LaRu₂AsP in I4mm; DFT (PBEsol); calculated bandgap: 0.00 eV
Hf₄CP in I4₁md; r2SCAN meta-GGA; calculated bandgap: 0.00 eV
ZrTaMo₂S₈ in Pmm2; MS-PBEl; calculated bandgap: 0.00 eV
VPtAl in P6₃/mmc; r2SCAN meta-GGA; calculated bandgap: 0.00 eV
LaSO in Cmce, -3.6% equibiaxial strain in (010), other strain components zero; r2SCAN meta-GGA; calculated bandgap: 1.96 eV [expt.: unstrained LaSO (Cmce): band gap = 2.56 eV (powder, diffuse reflectance)]
BaCu₂O₂ in I4₁/amd; B3PW91; calculated bandgap: 3.05 eV
K₂SnF₆ (potassium hexafluorostannate(IV)) in Fm3̄m; DFT-LDA; calculated bandgap: 5.29 eV
C₈H₆O₂ in P2₁/c; evGW@r2SCAN; calculated bandgap: 5.75 eV
ordered Hf₀.₇₅Zr₀.₂₅O₂ in Amm2, +3% equibiaxial strain in (001), other strain components zero; HSE06 hybrid DFT; calculated bandgap: 5.57 eV
GeSbF5 in P1; HSEsol; calculated bandgap: 5.48 eV
C₂₄H₁₈N₆ in P1̄, pressure: 1.5 GPa; HSE06+D3(BJ); calculated bandgap: 0.49 eV
C₁₄H₂₀CuF₁₂N₂O₂ in P2/c; r2SCAN+D4 (remark: doubtful: the cells may be in different spin or electronic states, so their differences needn't come from the stated change); calculated bandgap: 1.67 eV
Pb₂ZrO₆ in P3̄m1, at the lattice parameters of Ce₂ZrO₆; HSE06 hybrid DFT; calculated bandgap: 0.80 eV
Hf2CrZn in P4/mmm, on the lattice of Ti2CrZn; PBEsol+DMFT; calculated bandgap: 0.00 eV
Li₂CdSnS₄ in I4̄2m; DFT-LDA; calculated bandgap: 1.80 eV [expt.: Li2CdSnS4 (Pmn21): optical gap = 3.26 eV (diffuse-reflectance spectroscopy)]
wurtzite cadmium selenide in P6₃mc, under uniaxial strain of -2.4% in the [11̄00] direction; DD-r2SCANH; calculated bandgap: 1.85 eV [expt.: unstrained CdSe (P63mc): band gap = 1.74 eV (300 K)]
MnB in Cmcm, +0.8% biaxial strain in the (010) plane; HISS; calculated bandgap: 0.00 eV [expt.: unstrained MnB (Pnma): band gap = 0 eV (a metal, no gap)]
Ti4TaAl5 in P4/mmm, -1.6% biaxial strain in the (001) plane; r2SCAN+rVV10; calculated bandgap: 0.00 eV
Hf₂Zr₂Al₃ in P6/mmm; HSE06 hybrid DFT; calculated bandgap: 0.00 eV
Rb2O8IBr in I-4m2, at 5 GPa; HSE06 hybrid DFT; calculated bandgap: 4.71 eV
Ca₄Mg₄Si₃Ge in I4mm, biaxial ε∥ = +0.5%, (001) plane; DFT (PBEsol); calculated bandgap: 0.00 eV
BaCaBiBr in R-3m, -4.5% uniaxial strain along [1-100]; HSE06 hybrid DFT; calculated bandgap: 2.28 eV
Zr₆MoWN₁₂ in Cm, under uniaxial strain of +0.5% in the [010] direction; HSE06 hybrid DFT; calculated bandgap: 2.51 eV
CoPt₃ in Pm3̄m, under uniaxial strain of +1% in the [001] direction; HSE06 hybrid DFT; calculated bandgap: 0.00 eV
RbNCO in R3m, at the lattice parameters of KNCO; GLLB-SC; calculated bandgap: 8.82 eV
BiTe (bismuth monotelluride) in P6₃/mmc; mTASK; calculated bandgap: 0.00 eV
TiMnAu6 in P4/mmm; WC; calculated bandgap: 0.00 eV
CdZn₅STe₃Se₂ in Pm; HSE06 hybrid DFT; calculated bandgap: 1.65 eV
Hf₂Ti₄NiSb in Pm; PBEsol+DMFT; calculated bandgap: 0.00 eV
Pb₂Hg₂SeTe₃ in R3̄m; r2SCAN meta-GGA; calculated bandgap: 0.00 eV
ordered Ge₁.₅Si₁.₅N₄ in R3, biaxial ε∥ = -0.75%, (0001) plane; LAK; calculated bandgap: 4.10 eV
Cu₂P₂O₇ (cupric pyrophosphate) in P2₁/c; HSE06 hybrid DFT; calculated bandgap: 3.52 eV